Task: estimate the MACE-MPA-0 (machine-learned potential) result for MgYZn2Hg (#119).
Answer: V/N 21.0 A^3/atom

Task: estimate the rev-vdW-DF2 result for GaAg3 (#221).
Answer: V/N 17.3 A^3/atom

Q: What does MACE-MPA-0 (machine-learned potential) give for eta-AuSn4 (Ccce) (-1.6% uniaxial strain along [001])?
A: The V/N is 26.1 A^3/atom.
In the lab, unstrained AuSn4 (Aea2) shows a volume of 24.84 Å³/atom (diffraction).

Q: What does PET-OMat-S (machine-learned potential) give for Rb2ZrClI3Br2 (#8) (+3% uniaxial strain parallel to [001])?
A: The V/N is 42.6 A^3/atom.

Q: What does DFT (r2SCAN) give for KBO2 (#122)?
A: The V/N is 10.0 A^3/atom.
In experiments on KBO2 (R-3c), the volume is 14.37 Å³/atom (diffraction).

Task: estimate the SCAN result for CdO (#225) (biaxially strained by +1.2% in the (001) plane).
Answer: V/N 13.1 A^3/atom
As measured, unstrained CdO (Fm-3m) has a volume of 12.95 Å³/atom (diffraction).

Task: estimate the DFT (r2SCAN) result for Ir2CuZn (#99).
Answer: V/N 13.4 A^3/atom

Task: estimate the GFN1-xTB (tight binding) result for Al3P2As (#119) (at 2 GPa).
Answer: V/N 20.9 A^3/atom

Q: What does DFT-LDA give for HfTe (#109)?
A: The V/N is 22.2 A^3/atom.

Q: What does PET-OMat-S (machine-learned potential) give for Sc3SeP2 (#71)?
A: The V/N is 19.3 A^3/atom.

Q: What does optB86b-vdW give for ScZrGa (#129)?
A: The V/N is 20.2 A^3/atom.

Q: What does M06-SX give for TiPdNiGa (F-43m)?
A: The V/N is 13.8 A^3/atom.

Q: What does PET-OMat-S (machine-learned potential) give for MgBe4CdTe6 (P3)?
A: The V/N is 26.6 A^3/atom.

Q: What does DFT (r2SCAN) give for Ga4NP3 (#160)?
A: The V/N is 18.0 A^3/atom.

Q: What does hybrid DFT (HSE06) give for In2AlAsSb2 (#44)?
A: The V/N is 30.7 A^3/atom.

Task: estimate the TM result for Cu3Au-type ZrPt3.
Answer: V/N 16.0 A^3/atom
When it is measured, the volume is 15.88 Å³/atom (diffraction).

Q: What does DFT (PBEsol) give for AuCuGa2Se4 (#82)?
A: The V/N is 22.8 A^3/atom.

Q: What does DFT (r2SCAN) give for Ba2IrPdO6 (#225) (remark: not the ground state)?
A: The V/N is 13.9 A^3/atom.

Q: What does DFT (r2SCAN) give for Mg2NiAu (Fm-3m)?
A: The V/N is 15.6 A^3/atom.

Q: What does SevenNet-l3i5 (machine-learned potential) give for Ta8CoSi3 (P422)?
A: The V/N is 16.2 A^3/atom.

Task: estimate the hybrid DFT (HSE06) result for Cu4MnSe4 (#121) (at 4 GPa).
Answer: V/N 18.9 A^3/atom

Task: estimate the HSE03 result for Zr2AlC (#160).
Answer: V/N 17.3 A^3/atom

Q: What does DFT (r2SCAN) give for CoNi2Si6 (#164)?
A: The V/N is 12.7 A^3/atom.

Task: estimate the hybrid DFT (HSE06) result for rhombohedral perovskite KNbO3.
Answer: V/N 13.0 A^3/atom
Experimentally, KNbO3 (P4mm) has a volume of 12.98 Å³/atom (diffraction).

Task: estimate the hybrid DFT (HSE06) result for SrIrGe3 (#42).
Answer: V/N 20.1 A^3/atom

Task: estimate the MACE-MPA-0 (machine-learned potential) result for Y2RuNiZn (#44) (biaxially strained by -2% in the (001) plane).
Answer: V/N 19.2 A^3/atom

Task: estimate the PET-OMAD-S (machine-learned potential) result for Si5C (Imm2) (at 4.5 GPa).
Answer: V/N 15.6 A^3/atom

Q: What does DFT (r2SCAN) give for SrAgSi3 (#107)?
A: The V/N is 19.7 A^3/atom.

Task: estimate the GFN1-xTB (tight binding) result for ordered ZrTa0.5Nb2.5S6 (#1).
Answer: V/N 20.1 A^3/atom

Q: What does optB86b-vdW give for V2GaC (#194) (biaxially strained by -1.5% in the (0001) plane)?
A: The V/N is 11.6 A^3/atom.

Task: estimate the DFT (PBEsol) result for PbSn4SeTe4 (I4mm).
Answer: V/N 30.7 A^3/atom

Q: What does SCAN+rVV10 give for CsNa2LaI6 (#146)?
A: The V/N is 43.8 A^3/atom.